Zr2ScFe2Cu (space group #107), +1.2% biaxial strain in the (110) plane / r²SCAN / mean density of states in a window of roughly ±0.4 eV centred on EF 0.597 states/eV per atom / strain energy 3.619 meV/atom / average in-plane stress (tensile positive) 3.074 GPa
Ca4ZnCu5In2 (space group #38), on the lattice of Ca4ZnCu5Al2 / HSE / mean density of states in a window of roughly ±0.4 eV centred on EF 0.343 states/eV per atom
CaTi2O4 (space group #63), +3% shear strain between [100] and [001] / r²SCAN / mean density of states in a window of roughly ±0.4 eV centred on EF 0.426 states/eV per atom / strain energy 3.070 meV/atom / shear stress σs 3.029 GPa
C18H8N4Te2 (space group #12), -2% biaxial strain in the (001) plane / rVV10 / mean density of states in a window of roughly ±0.4 eV centred on EF 0.168 states/eV per atom / strain energy 1.412 meV/atom / average in-plane stress (tensile positive) -1.081 GPa
TaV3B4 (space group #8), Cm order / r²SCAN / mean density of states in a window of roughly ±0.4 eV centred on EF 0.299 states/eV per atom
C18H12CuS12 (space group #2), +1.5% biaxial strain in the (010) plane / rVV10 / mean density of states in a window of roughly ±0.4 eV centred on EF 0.141 states/eV per atom / strain energy 0.567 meV/atom / average in-plane stress (tensile positive) 0.487 GPa
VCo3 (space group #194), -1% biaxial strain in the (10-10) plane / HSE / mean density of states in a window of roughly ±0.4 eV centred on EF 0.329 states/eV per atom / strain energy 4.053 meV/atom / average in-plane stress (tensile positive) -6.335 GPa
PdRu6Sn4 (space group P3m1), at 3 GPa / LDA / mean density of states in a window of roughly ±0.4 eV centred on EF 0.999 states/eV per atom / maximum spin magnetic moment on a single atom 0.000 μB / spin polarization around the Fermi energy -1.57 %
Hf4VSSe9 (space group #156) / vdW-DF2 / mean density of states in a window of roughly ±0.4 eV centred on EF 0.258 states/eV per atom / spin polarization around the Fermi energy 64.69 % / maximum spin magnetic moment on a single atom 1.556 μB
Co3Au3Sn2 (space group Pm), +1% uniaxial strain along [010] / GGA-PBEsol / mean density of states in a window of roughly ±0.4 eV centred on EF 1.004 states/eV per atom / maximum spin magnetic moment on a single atom 1.177 μB / strain energy 0.464 meV/atom / applied uniaxial stress (σ > 0 for tension) 0.896 GPa
Ge3Bi2Se3Te3 (space group #160) / rev-vdW-DF2 / mean density of states in a window of roughly ±0.4 eV centred on EF 0.220 states/eV per atom
Zr6CN5 (space group #12) / LDA / mean density of states in a window of roughly ±0.4 eV centred on EF 0.291 states/eV per atom
ScTiHf2Pd12 (space group I4/mmm), -1.5% uniaxial strain along [100], other dimensions held / GGA-PBEsol / mean density of states in a window of roughly ±0.4 eV centred on EF 0.180 states/eV per atom / strain energy 3.864 meV/atom / applied uniaxial stress (σ > 0 for tension) -5.507 GPa
HfZr4Se5Te5 (space group P3m1), -1.5% uniaxial strain along [1-100] / rev-vdW-DF2 / mean density of states in a window of roughly ±0.4 eV centred on EF 0.291 states/eV per atom / strain energy 1.606 meV/atom / applied uniaxial stress (σ > 0 for tension) -1.234 GPa
tantalum ditelluride (space group #194) / LDA / mean density of states in a window of roughly ±0.4 eV centred on EF 0.633 states/eV per atom
TiNbRh6In4 (space group #69) / r²SCAN / mean density of states in a window of roughly ±0.4 eV centred on EF 0.662 states/eV per atom
HfFe4Al8 (space group #139) / HSE / mean density of states in a window of roughly ±0.4 eV centred on EF 0.312 states/eV per atom / spin polarization around the Fermi energy -16.88 % / maximum spin magnetic moment on a single atom 2.423 μB
Ge3Sc2Se3Te3 (space group R3m), at 4 GPa / LDA / mean density of states in a window of roughly ±0.4 eV centred on EF 0.245 states/eV per atom
InB5AsSb5 (space group #156) / OFR2 / mean density of states in a window of roughly ±0.4 eV centred on EF 0.087 states/eV per atom
Y6In3O2 (space group #139), +2.4% biaxial strain in the (001) plane, other dimensions held / HISS / mean density of states in a window of roughly ±0.4 eV centred on EF 0.348 states/eV per atom / strain energy 13.06 meV/atom / average in-plane stress (tensile positive) 3.508 GPa
D019 Fe3Ge (space group P63/mmc), spins up-down-up-down / r²SCAN / mean density of states in a window of roughly ±0.4 eV centred on EF 0.812 states/eV per atom / maximum spin magnetic moment on a single atom 2.562 μB [expt.: Fe3Ge (hexagonal kagome, Mn3Sn type, P63/mmc): ordered moment = 2 μB (for Fe)]
TaWNi12Ga2 (space group I4/mmm) / WC / mean density of states in a window of roughly ±0.4 eV centred on EF 0.559 states/eV per atom
Rh6PdCu (space group #5) / OFR2 / mean density of states in a window of roughly ±0.4 eV centred on EF 1.374 states/eV per atom
LuAu3As2 (space group C2/m), on the lattice of LaAu3As2 / GGA-PBEsol (remark: doubtful: a control may not isolate what it is meant to, or may not be quite as described) / mean density of states in a window of roughly ±0.4 eV centred on EF 0.353 states/eV per atom